Calculated properties

formula	space group	case	functional	remark	result	measured
dialuminium titanium pentaoxide	Pnnm, No. 58	P = 10 GPa	rigid-ion Morse (force field)	-	average volume per atom 11 Å³ per atom	-
Ge5Si5C2	Cm	-	PET-OMat-S (machine-learned potential)	-	lowest zone-center optical phonon frequency (negative if imaginary) 47.31 1/cm	-
CoNi5Ti	I4mm, No. 107	-	PET-OMat-S (machine-learned potential)	-	bulk modulus B 183 GPa	-
HfTiTe4	Imma	-	r2SCAN+rVV10	doubtful: it includes the strain energy of another functional's geometry	E − E(P2/c) 28.14 meV/atom	-
Zr4PbCdC2	P-6m2	on the lattice of Zr4GeCdC2	rSCAN	-	calculated electronic band gap 0.0 eV	-
C11H13ClN2O	P-1, No. 2	-	r2SCAN+D4	-	calculated electronic band gap 3.3 eV	-
CrSI	Pmmn, No. 59	-	rev-vdW-DF2	-	average volume per atom 25 Å³ per atom	-
NaGaAs	C2/m, No. 12	-	DFT (LDA)	-	average volume per atom 21 Å³ per atom	-
Ca3SeO6	R-3	-	DFT-PBEsol	-	orientationally averaged effective hole mass (harmonic average) 2.203 m₀; isotropic shear modulus μ (Hill approximation) 57.20 GPa; isotropic Young's modulus in the Voigt–Reuss–Hill (VRH) scheme 148.2 GPa; elastic tensor component C11 223.8 GPa; elastic tensor component C12 84.75 GPa	-
Ag3AuHg2O8	P-1	-2% uniaxial strain along [100]	DFT-r2SCAN	-	energy relative to the unstrained structure 1.688 meV/atom; uniaxial stress σ (positive in tension) -1.923 GPa	-
CdSiS	P3m1, No. 156	-	r2SCAN+rVV10	-	average volume per atom 22 Å³ per atom	-
TiTaIrNi5	Pmm2, No. 25	under biaxial strain of -0.5% in the (010) plane	DFT (LDA)	doubtful: the average over energy may be far from the value at the Fermi level itself, and can even change the other way	density of electronic states g(E) within roughly 0.2 eV on either side of the Fermi level 0.385 states/eV per atom	-
Ag2CdSiS3Te	Pm, No. 6	-	PET-OMat-S (machine-learned potential)	-	bulk modulus B 45 GPa	-
C4H5IN2O	P-1, No. 2	-	r2SCAN+D3(BJ)-ATM	doubtful	conduction-band effective mass 1.47 m₀	-
gamma-zirconium monohydride	-	under biaxial strain of -0.8% in the (001) plane	DFT-PBEsol	-	average volume per atom 13 Å³ per atom	unstrained ZrH (P42/mmc): volume = 13.01 Å³/atom (diffraction)
BaPdGa6	P4/mmm	+2% biaxial strain in the (001) plane, other dimensions held	TM	doubtful	density of electronic states g(E) within roughly 0.2 eV on either side of the Fermi level 0.386 states/eV per atom	-
Cr6Al2GaB6	C2/m, No. 12	-	OFR2	-	density of electronic states g(E) within roughly 0.4 eV on either side of the Fermi level 0.628 states/eV per atom	-
BiWN3	R3c, No. 161	-	DFT-PBEsol	doubtful: the cell is unstable against strain in DFT	elastic tensor component C11 324.2 GPa; elastic tensor component C12 154.9 GPa; elastic tensor component C13 74.07 GPa; elastic tensor component C33 180.9 GPa; elastic tensor component C44 -75.24 GPa	-
NiAg5	Cmmm	-	DFT-r2SCAN	-	formation energy from the elements 0.1 eV per atom	-
FeSnPb2O6	R-3, No. 148	R-3 atomic arrangement with 100% mixed pairs	r2SCAN+rVV10	-	average volume per atom 15 Å³ per atom	-
anti-K2NiF4-type Ca4As2O	-	-	MACE-MPA-0 (machine-learned potential)	-	formation energy from the elements -1.8 eV per atom	-
Cu2SiSe3	Cc	+1.5% biaxial strain in the (010) plane	AM05	-	calculated electronic band gap 0.3 eV	-
Ba3SrNi4O8	Imm2, No. 44	-	DFT-r2SCAN	-	cell length a 5.670 Å; unit-cell edge length b 9.480 Å; c-axis length 9.093 Å; theoretical density 5.859 g cm⁻³; average nearest-neighbor distance 2.074 Å; smallest first-neighbour distance of oxygen 1.875 Å	-
trilead tetraoxide	Pbam, No. 55	under uniaxial strain of -0.5% in the [100] direction	HSEsol+SOC	-	calculated electronic band gap 1.9 eV	unstrained Pb3O4 (red lead, P42/mbc): band gap = 2.25 eV